First-principles data

PET-OMAD-S (machine-learned potential) gives the (110) surface of Zr4AuIn3 [P4/mmm] (slab thickness = 8.8 Å) a surface energy of 1.39 J/m2. DFT-PBEsol predicts that the (100) surface of SrCoRuGe2 [I-4m2] (slab thickness = 4.1 Å) (remark: doubtful: this method may have relaxed the cell to another structure than the given one) has a work function of 3.90 eV. EAM (force field) gives Fe2Pd6Cu [Fmmm] a volume of 13.8 Å³/atom. GLLB-SC gives ZnGeP2 [C2] a mean electron effective mass of 0.18 m_e. mBEEF gives a neutral Si vacancy (site 2 of 7) in SnGe4Si7 [P3m1] (calculated in a cell of 36 atoms) (remark: doubtful: the moment doesn't fit the electron count, so bands are partly filled on this k-mesh) a net spin moment of the cell of 0.645 μB and a largest spin moment on one atom of 0.163 μB. DFT-r2SCAN predicts that the (11-20) surface of KTlO2 [R-3m] (slab thickness = 8.6 Å) has a surface energy of 0.67 J/m2. r2SCAN+D3(BJ)-ATM predicts that KTaO3 [C2/c] (remark: doubtful: it includes the strain energy of another functional's geometry) has a formation energy of -2.81 eV/atom. As measured, KTaO3 (perovskite, Pm-3m) has a formation enthalpy of -1408 kJ/mol (powder, calorimetry). DFT-r2SCAN predicts that the (010) surface of LiNd2O3H [Immm] (slab thickness = 3.6 Å) has an ionization energy of 3.75 eV.